Mn$_{2}$FeAl$_{3}$ [P4/mmm] was studied in PET-OMat-S (machine-learned potential), where its E$_{f}$ equals -0.3 eV/atom.

Within MACE-MPA-0+D3(BJ) (machine-learned potential), AgGaSeSO$_{8}$ [C2/m] (C2/m order with 100% unlike pairs) is found to have a S-wave velocity of the polycrystalline material of 2.094 km s⁻¹ and a Θ$_{D}$ (elastic) of 293.1 K.

TiSn3S8 [P3m1] (+1% uniaxial strain along [1-100]) was studied in r2SCAN+D3(BJ), where its strain energy equals 0.844 meV per atom and its applied uniaxial stress (σ > 0 for tension) equals 1.279 GPa.

Within rVV10, dry ice (CO$_{2}$) (at 1.5 GPa) is found to have a harmonic mean of the directional hole effective masses of 3.649 m0.

Within PET-MAD-S 1.6 (machine-learned potential), RbLi₃S₂ [C2/m] (+0.75% biaxial strain in the (100) plane) is found to have a strain energy of 0.327 meV per atom and a ⟨σ$_{∥}$⟩ (tension positive) of 0.349 GPa.

α-MoB$_{2}$ [P6/mmm] (-0.5% uniaxial strain along [1-100]) was studied in PET-OMAD-S (machine-learned potential), where its strain energy equals 0.340 meV per atom and its applied uniaxial stress (σ > 0 for tension) equals -2.413 GPa.

Within MN12-L, AlAuB4 [P6/mmm] (at 12 GPa) is found to have an average DOS within approximately ±0.2 eV of the Fermi level of 0.118 states/eV per atom.

CrVNbN$_{3}$ [I4mm] was studied in r2SCAN meta-GGA (remark: doubtful), where its mean atomic volume equals 10 Å³ per atom.

Ca$_{3}$LaSe$_{4}$ [Cmmm] was studied in PET-OMAD-S (machine-learned potential), where its E$_{f}$ equals -2.0 eV/atom.

Within r2SCAN meta-GGA, Be$_{2}$Zn$_{3}$S$_{5}$ [R3m] (at 2.5 GPa) is found to have a mean atomic volume of 17 Å³ per atom.

Within rMS-RPBEl, Ba$_{3}$As$_{2}$N [P$\bar{6}$2m] (remark: doubtful) is found to have a harmonic mean of the directional hole effective masses of 2.662 m0.

SiO$_{2}$ [P2$_{1}$] was studied in GGA-PBEsol, where its mean atomic volume equals 15 Å³ per atom. In the lab, SiO2 (P3221) shows a volume of 12.57 Å³/atom (diffraction).

Sr$_{2}$CrTaO$_{6}$ [Fm$\bar{3}$m] (spins alternating (001) planes) was studied in GGA-PBEsol, where its net magnetization equals 0.0 μB/atom.

Within r2SCAN+SOC, ZrTaV$_{6}$ [Amm2] is found to have an average DOS within approximately ±0.2 eV of the Fermi level of 1.492 states/eV per atom.

Hf$_{2}$C [P$\bar{3}$m1] (on the lattice of Nb2C) was studied in HSE06 hybrid DFT, where its calculated electronic band gap equals 0.0 eV.

Mn$_{2}$IrRh$_{2}$PtAl$_{2}$ [P$\bar{4}$m2] (P-4m2 order with 33% unlike pairs) was studied in GGA-PBEsol, where its mean atomic volume equals 14 Å³ per atom.

Nb$_{2}$MnPt$_{9}$ [P4/mmm] was studied in GGA-PBEsol (remark: without LO-TO splitting), where its highest phonon wavenumber at q = 0 (without LO–TO splitting) equals 223 cm-1.

Within SOGGA11, Li$_{3}$NbO$_{4}$ [P2/c] is found to have a calculated smallest direct gap of 4.314 eV.

Ag$_{5}$Au$_{2}$SnSb [Imm2] was studied in GGA-PBEsol, where its E$_{f}$ equals 0.0 eV/atom.

Within HSE06 hybrid DFT, Sc$_{4}$Te$_{3}$S$_{4}$ [C2/m] (on the lattice of Y4Te3S4) (remark: doubtful: a control may not isolate what it is meant to, or may not be quite as described) is found to have a calculated smallest direct gap of 1.330 eV.

Co$_{3}$Ga$_{2}$Al [I4/mmm] (I4/mmm order with 67% unlike pairs) was studied in r2SCAN meta-GGA, where its E$_{f}$ equals -0.3 eV/atom.

HfTiSSe$_{2}$Te [Pm] (+2.25% shear strain between [001] and [010]) was studied in SCAN+rVV10 (remark: doubtful: the cells may differ in a second way, such as a distortion that only some of them made, so their differences needn't come from the stated change), where its average DOS within approximately ±0.2 eV of the Fermi level equals 0.096 states/eV per atom.

Within r2SCAN meta-GGA, BaHSI [P6$_{3}$mc] is found to have a G$_{H}$ of 6.85 GPa, a polycrystalline Young's modulus (Hill) of 18.32 GPa, a C$_{11}$ of 28.99 GPa, a C$_{12}$ of 19.16 GPa and a C$_{13}$ of 11.78 GPa.

Within PBEsol+DMFT, NaLaNiCuAs$_{2}$ [P$\bar{6}$m2] is found to have a highest long-lived on-site d-electron moment in the paramagnetic (PM) phase of 0.123 μB, a maximum short-time (τ = 0) d-shell moment of 0.997 μB and a QP mass enhancement of 1.298.

Within HSE06 hybrid DFT, InMnGaBr$_{6}$ [P312] is found to have a calculated electronic band gap of 1.8 eV.

paratellurite (TeO$_{2}$) was studied in HSE06 hybrid DFT (remark: doubtful: two programs disagree under PBEsol), where its average distance from each atom to its closest neighbor equals 1.870 angstrom.

Within DFT-LDA, Sn$_{4}$S$_{7}$Te [P3m1] (remark: doubtful: the cells may differ in a second way, such as a distortion that only some of them made, so their differences needn't come from the stated change) is found to have an average DOS within approximately ±0.4 eV of the Fermi level of 0.402 states/eV per atom.

KLaTa2O6 [Fm-3m] was studied in AM05, where its calculated electronic band gap equals 0.0 eV.

Within GGA-PBEsol, monoclinic O₁₀P₂UZn₂ [C2/m, no. 12] is found to have a theoretical density of 5.123 g/cm^3, an average distance from each atom to its closest neighbor of 1.679 angstrom, a lattice parameter a of 13.96 angstrom, a b of 5.687 angstrom, a unit cell dimension c of 5.145 angstrom and a ⟨d$_{NN}$⟩ (Zn site, 4-fold coordination) of 2.054 angstrom.

Within r2SCAN meta-GGA, Ba$_{4}$Mg$_{3}$Zn [P4/mmm] (+2.4% biaxial strain in the (001) plane) is found to have a lattice parameter a of 4.352 angstrom, a unit cell dimension c of 17.10 angstrom, a theoretical density of 3.526 g/cm^3, an average distance from each atom to its closest neighbor of 3.720 angstrom, a minimum first-shell distance around Zn of 3.628 angstrom and a distance from Zn to its farthest first-shell neighbor of 3.628 angstrom.

Within HSE06+D3, C14H6Mn2O6 [P-1] (at 3 GPa) is found to have a mean atomic volume of 10 Å³ per atom. In the lab, C14H6Mn2O6 (P-1) at ambient pressure shows a volume of 12.14 Å³/atom (150 K, diffraction).

Within mBEEF, SrGe$_{2}$I$_{6}$ [C2/m] (remark: doubtful) is found to have a harmonic mean of the directional hole effective masses of 1.324 m0.